Crystal & Space group & System & observed & Theory & Remark & Result \\
\hline
LuCdPO & R-3m & - & - & r²SCAN & - & theoretical electronic band gap 0.82 eV \\
Ba3SrAsBiO & Imm2 & - & - & r2SCAN+D3(BJ)-ATM & - & theoretical electronic band gap 0.78 eV \\
ZrOs & R-3m & - & - & PBEsol & - & C33 353.1 GPa; C44 114.7 GPa; frequency of the highest optical mode at Γ in the computed cell 228.3 cm^-1; Poisson's ratio (Voigt–Reuss–Hill average) 0.298; vL (polycrystal) 5.201 km/s; transverse sound velocity vt of the polycrystalline aggregate 2.791 km/s \\
Ti3TaIr2 & Cmmm & - & - & r²SCAN & - & DOS within ~0.2 eV of EF 0.511 states/eV per atom; Drude plasma energy ħω_p averaged over directions 3.963 eV; product of resistivity and electron mean free path, averaged over directions 14.76 10⁻¹⁶ Ω m² \\
cubic zinc dioxide & - & under biaxial strain of -1.5% in the (001) plane & - & r²SCAN & - & total (electronic + ionic) dielectric constant 9.7 \\
MgAgCl3 & R-3 & under biaxial strain of +1.5% in the (0001) plane & - & r2SCAN+D3(BJ)-ATM & without LO-TO splitting & highest-frequency Γ mode without LO–TO splitting 286 cm^-1 \\
AsCu3 & Pm-3m & at 3 GPa & AsCu3 (P-3c1) at ambient pressure: volume 13.48 Å³/atom (diffraction) & PET-OMAD-S (machine-learned potential) & - & average volume per atom 12.3 Å3/atom \\
Y2CuNi & P4/mmm & - & - & r²SCAN & - & out-of-plane (c-axis) ρλ product 9.515 10⁻¹⁶ Ω m² \\
Cu2ZnSnSe3Te & Cm & under biaxial strain of -1.2% in the (001) plane & - & PBEsol & - & minimum optical phonon frequency ω_min at the Γ point (imaginary modes negative) 52.99 cm^-1 \\
In2Ga2STe3 & P3m1 & - & - & LDA & - & average volume per atom 29.4 Å3/atom \\
BaSnV2O8 & P-3m1 & - & - & r²SCAN & doubtful & hole conductivity effective mass (directional harmonic mean) 2.061 m_0 \\
CsRbCdCa2O4 & Cm & - & - & mTASK & - & electron band mass 0.57 m_0 \\
SrMnSnSb & Cmcm & - & - & HISS & - & theoretical electronic band gap 0.00 eV \\
titanium(IV) telluride & P63/mmc & - & - & r2SCAN+rVV10 & without LO-TO splitting & highest-frequency Γ mode without LO–TO splitting 279 cm^-1 \\
cesium hexabromohafnate & Fm-3m & in the Cs2HfI6 lattice & - & HSE06 & - & theoretical electronic band gap 4.64 eV \\
In2GeSTe2 & P3m1 & - & - & HSE06 & - & K0 33 GPa \\
CsAg2RhF6 & R-3 & uniaxial [11-20] strain of +1.6% & - & HSE06 & - & theoretical electronic band gap 3.91 eV \\
GeIrF6 & R-3 & - & - & SevenNet-l3i5 (machine-learned potential) & - & average volume per atom 15.5 Å3/atom \\
LiO2Cl & Cmcm & - & - & evGW0@r2SCAN & - & theoretical electronic band gap 7.19 eV \\
LaZnGa2 & R-3m & - & - & PET-OMAD-S (machine-learned potential) & - & average volume per atom 20.8 Å3/atom \\
Cu3SbS4 & P-43m & uniaxial [111] strain of -1.2% & - & PBEsol & - & DOS within ~0.2 eV of EF 0.283 states/eV per atom; E_strain 0.705 meV per atom; uniaxial normal stress (compression negative) -1.010 GPa \\
LuWN3 & P21/m & - & - & PBEsol & - & average volume per atom 14.7 Å3/atom \\
Rb2GeCl2Br4 & C2/m & - & - & mTASK & doubtful & hole conductivity effective mass (directional harmonic mean) 1.281 m_0 \\
MgLa2Y & P4mm & under biaxial strain of +0.8% in the (001) plane & - & SOGGA & without LO-TO splitting & highest-frequency Γ mode without LO–TO splitting 208 cm^-1 \\
ZnCd2Te3 & Cmc21 & - & - & PBEsol & - & formation enthalpy -0.38 eV/atom \\
Hf2TiS3Se3 & R3 & - & - & r²SCAN & doubtful: it includes the strain energy of another functional's geometry & formation enthalpy -1.58 eV/atom \\
2H-Si0.5Ge0.5 & - & - & - & PBEsol & - & average volume per atom 21.2 Å3/atom \\
Sr3YSi4 & Cm & - & - & PET-OMAD-S (machine-learned potential) & - & average volume per atom 25.0 Å3/atom \\
Sr2Al2O5 & C2/m & - & - & rigid-ion Morse (force field) & without LO-TO splitting & highest-frequency Γ mode without LO–TO splitting 725 cm^-1 \\
Sr4As2ClBr & P2/m & under biaxial strain of +2% in the (100) plane & - & PBEsol & without LO-TO splitting & highest-frequency Γ mode without LO–TO splitting 169 cm^-1 \\
Rh2PdSn & I4/mmm & - & - & PBEsol & - & average volume per atom 15.2 Å3/atom \\
ZrPtNiGa & P-6m2 & - & - & HSE06 & - & theoretical electronic band gap 0.00 eV \\